DFT results

With AK13, we obtain for orthorhombic ordered In0.5Al0.5P0.5As0.5 (Pmm2) a computed E_gap of 2.17 eV.

With PBEsol, we obtain for tetragonal PdHf2 (I4/mcm) an enthalpy of formation of -0.46 eV per atom.

With PET-OMat-S (machine-learned potential), we obtain for Sc3In3Al2N8 (P2/m) a compression modulus of 187 GPa.

With r2SCAN, we obtain for IrPt4 (I4/m) (+1% uniaxial strain along [110]) an average DOS within approximately ±0.2 eV of the Fermi level of 1.463 states/eV per atom, an E_strain of 1.043 meV per atom and a uniaxial stress (tension positive) of 2.102 GPa.

Calculations on SiC (Imm2) with Tersoff (force field) (remark: doubtful: it relaxed to a cell whose proportions differ from the given one's by over 8%) yield a volume of 10.3 Å3/atom. Experiment gives SiC (R3m) a volume of 10.33 Å³/atom (diffraction).

With PBEsol, we obtain for cubic AlCu4Sc (F-43m) (remark: doubtful) a λe-ph of 0.105 and an electronic mean free path at T = 300 K of 21.33 nm.

Calculations on YScSe2O6F2 (Pm) with r2SCAN+D3(BJ)-ATM (remark: doubtful) yield a harmonic mean of the directional hole effective masses of 2.000 m_0.

Calculations on tetragonal CdAuCs2I (P4/nmm) (2 GPa) with PBEsol yield a volumetric change of -18.89 %.